First-principles data

Within HSE06, SrCd2N2 in P-3m1 is found to have a calculated minimum vertical band gap of 0.470 eV and a direction-averaged hole mass mh (harmonic mean) of 0.184 m₀.

Cu3Co4Ni5 in Pmm2 (at 10 GPa) was studied in PBEsol, where its density of electronic states g(E) within roughly 0.4 eV on either side of the Fermi level equals 1.276 states/eV per atom, its spin polarization near EF equals -61.01 % and its maximum site-projected spin moment equals 1.642 μB.

HfSnS2Se2 in P-3m1 was studied in r²SCAN+D3(BJ), where its formation energy equals -1.11 eV per atom.

Na4Y2ScInS8 in C2/m (+3% biaxial strain in the (100) plane, other dimensions held) was studied in r2SCAN, where its threshold energy for strong absorption (10 per micrometer) equals 2.987 eV, its optical reflectivity at a wavelength of 589 nm equals 18.90 %, its n at 589 nm equals 2.536, its extinction coefficient κ (λ = 589 nm) equals 0.070, its n at 193 nm equals 2.149 and its extinction coefficient κ (λ = 193 nm) equals 1.633.

Within HSE06+D3(BJ), 1T-HfSe2 in P-3m1 is found to have a calculated minimum vertical band gap of 2.025 eV and an energy relative to the Pnma phase of -159.3 meV/atom. When it is measured, the smallest direct gap is 2.02 eV (1T, reflectivity).

CsNa2Bi in Fm-3m (on the lattice of CsNa2Sb) was studied in OFR2, where its direction-averaged hole mass mh (harmonic mean) equals 0.167 m₀.

Kr in P63/mmc was studied in PBEsol+D3(BJ), where its K0 equals 2 GPa. Experiment gives Kr (solid, Fm-3m) a bulk modulus of 3.45 GPa (0 K, zero-temperature value).

Within r2SCAN, epsilon-Ti2N (+3% shear strain between [110] and [001]) is found to have a density of electronic states g(E) within roughly 0.2 eV on either side of the Fermi level of 0.454 states/eV per atom, a strain energy of 5.310 meV/atom and a shear stress component of 4.609 GPa.